Computed values

DFT-HSE06 gives cadmium cobalt sulfide (Cd₃CoS₄) in Amm2, orthorhombic a maximum atom-resolved spin moment of 2.602 Bohr magnetons.

PBEsol+U gives spinel CdCr₂Se₄ in Fd-3m, cubic a maximum atom-resolved spin moment of 3.402 Bohr magnetons.

r2SCAN+rVV10 predicts that the (100) surface plane of rhodium copper fluoride (RhCuF₈) in Imm2, orthorhombic (9.3 Å thin film) has a maximum atom-resolved spin moment of 1.670 Bohr magnetons.

r2SCAN+rVV10 predicts that C2/c FeSiO₃ clinopyroxene has a maximum atom-resolved spin moment of 3.437 Bohr magnetons.

rev-vdW-DF2 predicts that a two-dimensional structure of CrPS₄ in C2/m, monoclinic (layer count 1) has a maximum atom-resolved spin moment of 2.779 Bohr magnetons.

r2SCAN+rVV10 gives La2FeAlO6 in R-3 (remark: not the ground state) a maximum atom-resolved spin moment of 3.913 Bohr magnetons.

DFT-PBEsol predicts that the (110) surface plane of CoCuAl₂ intermetallic in P4/mmm, tetragonal (6.1 Å thin film) (remark: doubtful) has a maximum atom-resolved spin moment of 0.202 Bohr magnetons.

DFT (LDA) gives a two-dimensional structure of CrSiTe₃ in R-3, rhombohedral (2 layers thick) a maximum atom-resolved spin moment of 3.567 Bohr magnetons.

DFT-PBEsol gives a Fe_Ni center (next to 6 Co and 6 Ni) in IrCo₂Ni intermetallic in P3m1, trigonal (Fe doping level: 25%) a maximum atom-resolved spin moment of 2.396 Bohr magnetons.

WC gives a two-dimensional structure of vanadium chloride (VCl₃) a maximum atom-resolved spin moment of 1.714 Bohr magnetons.

DFT-PBEsol predicts that a film with its surfaces parallel to the (110) planes of Au₅Ag intermetallic (roughly 8 Å in thickness, a {210} face of the cubic parent, outermost gold substituted with nickel) has a maximum atom-resolved spin moment of 0.392 Bohr magnetons.

DFT-PBEsol predicts that In₆Al₁₂CN₁₇ in Cm, monoclinic has a maximum atom-resolved spin moment of 0.286 Bohr magnetons.

PBE0 gives the (0001) surface plane of cobalt titanium oxide (CoTiO₃) in R-3, rhombohedral (14.0 Å thin film) a maximum atom-resolved spin moment of 2.599 Bohr magnetons.

DFT-PBE gives vanadium cobalt nickel silicide (V₂CoNiSi₂) in P-4m2, tetragonal a maximum atom-resolved spin moment of 0.317 Bohr magnetons.

DFT-PBEsol predicts that titanium tantalum oxide (TiTaO₄) in P4/mmm, tetragonal has a maximum atom-resolved spin moment of 0.685 Bohr magnetons.

DFT-r2SCAN gives a neutral V_C center in BaC₂N₂S₂ in C2/c, monoclinic (28-site supercell) (remark: doubtful) a maximum atom-resolved spin moment of 0.740 Bohr magnetons.

DFT (LDA) predicts that a two-dimensional structure of vanadium tin sulfide (VSnS₄) in P2/m, monoclinic (layer count 1) has a maximum atom-resolved spin moment of 0.614 Bohr magnetons.

DFT-PBE gives lithium lanthanum ruthenium oxide (LiLa₂RuO₆) in P2₁/c, monoclinic (remark: not the ground state) a maximum atom-resolved spin moment of 1.476 Bohr magnetons. Experiment gives it an ordered moment of 2.2 μB (powder, for Ru, neutron diffraction).

DFT-r2SCAN predicts that the (001) surface plane of iron tantalum oxide (FeTaO₄) in P2₁/c, monoclinic (10.2 Å thin film) (remark: not the ground state) has a maximum atom-resolved spin moment of 4.151 Bohr magnetons.

DFT-HSE06 predicts that copper indium oxide (CuIn₂O₄) in I4₁/amd, tetragonal has a maximum atom-resolved spin moment of 0.813 Bohr magnetons.

vdW-DF predicts that a two-dimensional structure of MnBi₂Se₂Te₂ in R3m, rhombohedral (layer count 1) has a maximum atom-resolved spin moment of 4.482 Bohr magnetons.

DFT-r2SCAN gives a neutral Ga vacancy in GaAlN2 in P3m1 (36-atom cell) a maximum atom-resolved spin moment of 0.461 Bohr magnetons.

DFT-PBEsol gives potassium magnesium nickel fluoride (K₄Mg₃NiF₁₂) in Im-3m, cubic a maximum atom-resolved spin moment of 1.707 Bohr magnetons and a mixing enthalpy with respect to Pm-3m KNiF₃ and Pm-3m KMgF₃ of -4.474 meV atom⁻¹.

PBEsol+U gives a (100)-oriented beta-CsCrCl₃ surface (12.4 Å thin film) (remark: not the ground state) a maximum atom-resolved spin moment of 3.755 Bohr magnetons.

DFT-r2SCAN predicts that rhodochrosite (MnCO3) in R-3c has a maximum atom-resolved spin moment of 4.563 Bohr magnetons. Experimentally, it has an ordered moment of 5 μB (calcite, for Mn).

DFT-HSE06 predicts that BaSrRu2O6 in Imm2 has a maximum atom-resolved spin moment of 1.147 Bohr magnetons.

DFT-r2SCAN predicts that a N_O center (4-fold site) in ordered Sn₀.₅Si₀.₅O₂ in Cmmm, orthorhombic (N doping level: 25%) (remark: doubtful) has a maximum atom-resolved spin moment of 0.630 Bohr magnetons.

DFT (LDA) predicts that barium manganese molybdenum oxide (Ba₂MnMoO₆) in Fm-3m, cubic (remark: doubtful: the moment doesn't fit the electron count, so bands are partly filled on this k-mesh) has a maximum atom-resolved spin moment of 3.782 Bohr magnetons. Experimentally, it has an ordered moment of 3.87 μB (for Mn, 1.5 K, neutron powder diffraction).

DFT-PBE predicts that the (110) surface plane of manganese nickel oxide (MnNiO₂) in P4/mmm, tetragonal (6.5 Å thin film) (remark: not the ground state) has a maximum atom-resolved spin moment of 4.256 Bohr magnetons.

PBE+D3(BJ) predicts that a sheet of NiClI in R3m (1 layer) has a maximum atom-resolved spin moment of 1.367 Bohr magnetons.

DFT-PBEsol predicts that the (110) surface plane of molybdenum cobalt silicide (MoCoSi) in F-43m, cubic (7.8 Å thin film) has a maximum atom-resolved spin moment of 0.000 Bohr magnetons.

DFT (LDA) gives a two-dimensional structure of CrSiS₃ (remark: not the ground state) a maximum atom-resolved spin moment of 3.257 Bohr magnetons.